PBE+D3(BJ) predicts that fcc Al (+0.5% biaxial strain in the (110) plane) (remark: doubtful: the k-mesh, or the interpolation on it, may be too coarse) has an energy relative to the unstrained cell of 0.247 meV/atom and a mean in-plane stress, positive in tension of 0.730 GPa.
DFT (PBEsol) gives tetragonal NbGa3 (space group I4/mmm, tetragonal) (+1.5% biaxial strain in the (001) plane) a resistivity from phonons at 300 K (in the basal plane) of 25.47 μΩ cm, a resistivity from phonons at 300 K (along c) of 26.77 μΩ cm, an electron-phonon coupling constant λ of 0.120 and an electrons' mean free path at 300 K of 23.05 nm.
DFT (PBE) gives CuAu-ordered In0.5Ga0.5Sb (space group P-4m2, tetragonal) a volume of 33.0 Å³/atom.
DFT (PBEsol) predicts that trigonal ordered Mg0.5Zn0.5O (space group P3m1, trigonal) (+1.5% biaxial strain in the (0001) plane) has a strain normal to the (0001) plane of -1.987 %.
optB88-vdW predicts that Li2CuAs (space group P63/mmc) (on the lattice of Li2CuP) has a density of states within about 0.2 eV of the Fermi level of 0.083 states/eV per atom.
DFT (PBEsol) gives hexagonal ordered MoAs0.5P0.5 (space group P-6m2, hexagonal) (on the lattice of Ta2AsP) a resistivity times mean free path, ρλ (in the basal plane) of 13.51 10⁻¹⁶ Ω m² and a resistivity times mean free path, ρλ (along c) of 9.304 10⁻¹⁶ Ω m².
PET-OMat-S (machine-learned potential) predicts that γ-TiAl (space group P4/mmm, tetragonal) has a lowest optical phonon at the zone centre (negative if imaginary) of 266.4 cm⁻¹.
PBE+rVV10L gives cubic SnSb (space group Fm-3m, cubic) (on the lattice of SnAs) a mean Fermi velocity of 15.53 10⁵ m/s, a Drude plasma energy (mean over directions) of 9.614 eV and a resistivity times mean free path, ρλ (mean over directions) of 8.587 10⁻¹⁶ Ω m².
PBEsol+D3(BJ) predicts that zinc-blende InP (space group F-43m) (-0.75% biaxial strain in the (111) plane) has a calculated smallest direct gap of 0.747 eV. In experiments on unstrained InP (F-43m), the band gap is 1.35 eV (300 K).
DFT (PBEsol) predicts that hexagonal TaP (space group P-6m2, hexagonal) has a formation energy of -1.01 eV/atom.
WC predicts that tetragonal SnPbTe2 (space group P4/mmm, tetragonal) (remark: doubtful: so small a gap may close between the k-points) has a calculated band gap of 0.02 eV.
DFT (PBEsol) predicts that CaCdC2O6 (space group R-3) has a longitudinal speed of sound in a polycrystal of 5.922 km/s, a transverse speed of sound in a polycrystal of 2.931 km/s and an elastic Debye temperature of 430.1 K.
DFT (PBEsol) predicts that Ti2MoCN2 (space group P3m1) (on the lattice of Ti2HfCN2) has a resistivity times mean free path, ρλ (along c) of 9.748 10⁻¹⁶ Ω m².
DFT-LDA predicts that hcp Y (space group P6_3/mmc, hexagonal) has a density of states within about 0.2 eV of the Fermi level of 1.900 states/eV per atom and a mean Fermi velocity of 2.613 10⁵ m/s.
r2SCAN meta-GGA predicts that cubic W (space group Im-3m, cubic) (-2% biaxial strain in the (111) plane) has a density of states within about 0.2 eV of the Fermi level of 0.403 states/eV per atom, a mean Fermi velocity of 8.697 10⁵ m/s, a Drude plasma energy (mean over directions) of 7.758 eV, a Drude plasma energy (in the basal plane) of 7.762 eV, a Drude plasma energy (along c) of 7.751 eV and a resistivity times mean free path, ρλ (mean over directions) of 8.509 10⁻¹⁶ Ω m². Measurements on W (Im-3m) find a product of resistivity and mean free path of 10.1 10⁻¹⁶ Ω m² (film, by Fuchs' model, Fuchs-Sondheimer fit of resistivity against thickness). Measurements on unstrained W (Im-3m) find a plasma energy of 6.41 eV (Drude fit by eye to infrared optical constants) and a plasma energy of 6.4 eV.
DFT (PBEsol) gives TaO (space group Pm-3m) a density of 13.30 g/cm³, a mean distance to the nearest neighbour of 2.097 Å, a lattice constant a of 4.194 Å and a mean distance from the Ta site to its 4 nearest neighbours of 2.097 Å.
r2SCAN+D3(BJ) gives wurtzite BP (+2% biaxial strain in the (0001) plane) (remark: without LO-TO splitting) a highest zone-center phonon of 804 cm-1. As measured, unstrained BP (zinc blende, F-43m) has a highest zone-centre phonon of 794 cm⁻¹ (300 K, Raman scattering).
PBEsol on HSE06 bands+SOC predicts that tetragonal GaBP2 (space group P-4m2, tetragonal) (-1% biaxial strain in the (001) plane) has an electron mobility at 300 K (mean over directions) of 1231 cm²/(V s), an electron mobility at 300 K (normal to the strained plane) of 1854 cm²/(V s), a hole mobility at 300 K (mean over directions) of 647.3 cm²/(V s) and a hole mobility at 300 K (in the strained plane, on average) of 597.7 cm²/(V s).
DFT (PBEsol) gives tetragonal ordered Mg0.5Cd0.5Se (space group P-4m2, tetragonal) a density of 4.524 g/cm³, a mean distance to the nearest neighbour of 2.585 Å, a lattice constant a of 4.259 Å, a lattice constant c of 5.962 Å and a mean distance from the Se site to its 4 nearest neighbours of 2.600 Å.
DFT (PBEsol) predicts that β-LiAl (space group Fd-3m, cubic) (+1% biaxial strain in the (001) plane) has an electron-phonon coupling constant λ of 0.268 and an electrons' mean free path at 300 K of 12.51 nm.
PBE+D3(BJ) gives tetragonal NaAlSi (space group P4/nmm, tetragonal) (-1% biaxial strain in the (001) plane) a volume of 19.7 Å³/atom. In the lab, unstrained NaAlSi (P4/nmm) shows a volume of 21.03 Å³/atom (diffraction).
PBE+rVV10L predicts that rhombohedral Si5Sn (space group R32, rhombohedral) has a density of states within about 0.2 eV of the Fermi level of 0.427 states/eV per atom.
AM05 gives GaB2N2P (space group I-4m2) (remark: doubtful) an electron effective mass of 0.40 m_e.
AM05 predicts that L12 Ni3Si has a calculated band gap of 0.00 eV. Experimentally, it has a band gap of 0 eV (metallic, no gap).
WC predicts that zinc-blende CdTe (space group F-43m) (-1.2% biaxial strain in the (001) plane) has an electron effective mass of 0.05 m_e. In experiments on unstrained CdTe (zincblende, F-43m), the electron mass is 0.1 m_e (300 K).
PET-OMat-S (machine-learned potential) predicts that rhombohedral TiTaVC2 (space group R3m, rhombohedral) (remark: doubtful: the cell is unstable against strain in DFT) has a bulk modulus of 200 GPa.
PET-OMAD-S (machine-learned potential) predicts that zinc-blende BeS has a volume of 14.2 Å³/atom.
PET-OMat-S (machine-learned potential) predicts that HfTi2N3 (space group I4/mmm) has an elastic constant C44 of 116.0 GPa, a Poisson's ratio (Hill average) of 0.259, a longitudinal speed of sound in a polycrystal of 7.357 km/s, a transverse speed of sound in a polycrystal of 4.194 km/s and an elastic Debye temperature of 635.0 K.
DFT (PBE) predicts that antifluorite Na2Se (space group Fm-3m) (remark: doubtful) has a hole mass (harmonic mean over directions) of 0.766 m_e.
r2SCAN meta-GGA gives cubic NiSi2 (space group Fm-3m, cubic) (at 20 GPa) a resistivity at 300 K of 10.7 μΩ cm. Experiment gives NiSi2 (Fm-3m) at ambient pressure a resistivity of 50 μΩ cm (approximate).
PET-OMAD-S (machine-learned potential) gives rhombohedral NaYS2 (space group R-3m, rhombohedral) (remark: without LO-TO splitting) a highest zone-center phonon of 273 cm-1. In experiments on it, the highest zone-centre phonon is 279 cm⁻¹ (powder, Raman).
PET-OMAD-S (machine-learned potential) gives orthorhombic Al3PSb2 (space group Imm2, orthorhombic) a bulk modulus of 59 GPa.